First-principles data

Within PBEsol, the (100) tetragonal GaCu2BSe4 surface in #82 (t_film = 13.3 Å) is found to have a theoretical band gap of 0.3 eV.
Within LDA, substitutional copper on the nickel site (site 2 of 2) in orthorhombic Ni3CoSi8 in #47 (on 1 of 6 sublattice sites) is found to have a substitutional energy of 2.1 eV.
Within PBE, orthorhombic NbMo2VO8 in #35 is found to have an average volume per atom of 11 A^3/atom.
the (001) orthorhombic SnSrO3 surface in #62 (t_film = 8.7 Å) was studied in PBE+D3, where its ionization energy equals 6.0 eV. In experiments on SnSrO3 (Pnma), the ionisation energy is 8.024 eV (film, 11 nm, in situ UPS).
Within PBEsol, the (110) tetragonal CrTiN2 surface in #123 (t_film = 6.2 Å) is found to have a vacuum work function of 3.5 eV.
monoclinic Mg8S6TeSe in #6 was studied in PBE+D3, where its me* equals 0.23 m0.
Within r2SCAN+D3(BJ), W2SeTe3 in Pm is found to have a ΔEf of -0.2 eV per atom.
The (11-20) surface of GaAl2As3 in P3m1 (8.0 Å film) was studied in LDA (remark: doubtful: it includes the strain energy of another functional's geometry), where its γ_surf equals 0.9 J m⁻².